Calculated properties

crystal, space group, system, method, remark, result, observed
rhombohedral Au5Sn, R32, "V_Au^{0} (next to 9 Au and 3 Sn), 24-atom supercell", PBE+D3(BJ), -, density of states within about 0.4 eV of the Fermi level 0.298 states/eV per atom, -
orthorhombic RhTe2(100), Pnnm, film thickness 8.1 Å, GGA-PBEsol, -, theoretical band gap 0.0 eV, "bulk RhTe2 (Pa-3): band gap 0 eV (a metal, no gap)"
rhombohedral AgHF2(11-20), R-3m, film thickness 7.4 Å, GGA-PBEsol, -, electron affinity 4.2 eV, -
B2 NiAl, Pm-3m, "(110) surface, 16.2 Å film", GGA-PBEsol, -, surface energy 1.8 J/m², -
tetragonal RbFe2As2(101), I4/mmm, film thickness 3.6 Å, GGA-PBE, -, net moment 0.9 μB per atom, -
rhombohedral InGaSe2, R3m, "Sb_Se (next to 3 In), doped with 7.14% antimony", PBE+D3(BJ), -, lattice constant a 3.939 Å; lattice constant c 23.96 Å; mean distance from the doped site to its 3 nearest neighbours 2.758 Å; change in volume per atom 0.736 %, -
monoclinic TiSnS4, P2/m, "nanosheet, 1-layer", vdW-DF-cx, -, density of states within about 0.2 eV of the Fermi level 0.180 states/eV per atom, -
tetragonal EuCo2Si2, I4/mmm, -, PET-OMat-S (machine-learned potential), -, energy of formation -0.7 eV per atom, -
Co2Ni, P-3m1, -, GGA-PBEsol, without LO-TO splitting, top optical phonon 286 cm⁻¹, -
orthorhombic In2AlP2Sb, Imm2, -, GGA-PBEsol, without LO-TO splitting, top optical phonon 368 cm⁻¹, -
IrPtCoAl3, P4mm, -, PET-OMat-S (machine-learned potential), -, volume 13 Å³ per atom, -
SnGeS4, I41/a, "sheet, 2 layers", r²SCAN, -, ionization potential 6.1 eV, -
hexagonal CsC8, P6/mmm, -, PW91, -, density of states within about 0.2 eV of the Fermi level 0.221 states/eV per atom, -
BiSbSTe2, -, "As_Te (next to 3 Sb) in a sheet, doped with 7.14% arsenic", HSE, "doubtful: the k-mesh, or the interpolation on it, may be too coarse", electron affinity 5.4 eV, -
orthorhombic LaSO(110), Cmce, film thickness 10.7 Å, GGA-PBEsol, -, electron affinity 1.8 eV, -
FeNiSn2, P6/mmm, -, MACE-MPA-0 (machine-learned potential), -, shear modulus (Hill average) 52.34 GPa; Young's modulus (Hill average) 134.7 GPa; elastic constant C11 181.4 GPa; elastic constant C12 86.73 GPa; elastic constant C13 53.71 GPa; elastic constant C33 196.0 GPa, -
zinc-blende CdO, -, "V_Cd^{0}, 32-atom supercell", GGA-PBEsol, -, mean outward shift of the defect site's first shell of neighbours 0.236 Å; largest shift of a host atom 0.236 Å, -
orthorhombic Ti2TaNbO8, Immm, -, GGA-PBE, doubtful: it includes the strain energy of another functional's geometry, energy of mixing from TiTaO4 and TiNbO4 in the Cmmm structure -2.957 meV/atom, -
Al3PAs2, Cc, "(010) surface, 11.9 Å film", GGA-PBEsol, -, ionization potential 5.4 eV, -
trigonal Li2ZnSi3(11-20), P3m1, film thickness 6.1 Å, GGA-PBEsol, doubtful: it includes the strain energy of another functional's geometry, surface energy 1.0 J/m², -
hexagonal InGaTe2, P-6m2, "Ga_Te^{0} (next to 3 In), vs. pure elements, 32 atoms/cell", PBE+D3(BJ), -, defect formation energy 2.0 eV, -
hexagonal AlGa2B3N3As3, P-62m, -, r2SCAN+rVV10, -, hole mass (harmonic mean over directions) 0.213 m_e, -
orthorhombic ScCoSi(010), Pnma, film thickness 3.9 Å, GGA-PBEsol, doubtful: it includes the strain energy of another functional's geometry, surface energy 2.2 J/m², -
InGaSSe, R3m, "sheet, 2 layers", PBE+D3(BJ), doubtful, electron affinity 4.0 eV, -
monoclinic CsBSe3(001), P2_1/c, film thickness 6.1 Å, PBE+D3(BJ), -, ionization potential 4.3 eV, -
B2 CoFe, Pm-3m, "(110) surface, 10.0 Å film", GGA-PBE, -, density of states within about 0.2 eV of the Fermi level 0.637 states/eV per atom; spin polarisation near the Fermi level -50.59 %; largest spin moment on one atom 2.886 μB, -
rhombohedral Cd3Zn2O5, R-3m, "Cd_Zn^{0}, 30-atom supercell", GGA-PBEsol, -, mean outward shift of the defect site's first shell of neighbours 0.121 Å; largest shift of a host atom 0.121 Å, -
trigonal NbVC(11-20), P3m1, film thickness 4.5 Å, PET-OMat-S (machine-learned potential), -, surface energy 2.9 J/m², -
orthorhombic SrPdAuGe2, F222, -, SCAN, doubtful: it includes the strain energy of another functional's geometry, energy of mixing from SrPd2Ge2 and SrAu2Ge2 in the I4/mmm structure 0.110 meV/atom, -
trigonal MgCdZnO3(11-20), P3m1, film thickness 7.7 Å, GGA-PBEsol, -, mean distance to the nearest neighbour 1.977 Å; distance between the film's outermost nuclei 6.560 Å; shortest distance between two atoms 1.854 Å, -
TaVN2, P-6, "Sb substituting for Ta (site 2 of 3), 16.7% Sb", GGA-PBE, -, density of states within about 0.4 eV of the Fermi level 0.261 states/eV per atom, -
trigonal Ga2AlN3, P3m1, "V_Ga^{0} (site 1 of 4), 48-atom supercell", WC, -, largest spin moment on one atom 0.250 μB, -